Crystal	Space group	Case	Theory	V/N [A^3/atom]	lab value
3R-tungsten disulphide	-	-	rev-vdW-DF2	18.0	volume = 17.74 Å³/atom (diffraction)
cubic thorium dodecaboride	Fm3̄m, No. 225	-	r²SCAN+rVV10	8.4	-
trigonal Ag₂PbBiI	P3m1, No. 156	-	rev-vdW-DF2	31.1	-
hexagonal-diamond germanium	-	-	Tersoff (force field)	22.6	Ge (Fd-3m): volume = 22.64 Å³/atom (298 K, diffraction)
hexagonal CeYCo₆B₄	P6/mmm, No. 191	(0001) in-plane biaxial strain of -1.5%	DFT (r2SCAN)	10.6	-
KLiTa2O6	R3	-	DFT (PBEsol)	12.3	-
aluminum arsenide	-	-	PBE+D3+SOC	23.4	volume = 22.67 Å³/atom (diffraction)
rhombohedral AgAlPt₃O₈	R3m, No. 160	(0001) in-plane biaxial strain of -1%	MACE-MPA-0+D3(BJ) (machine-learned potential)	11.7	-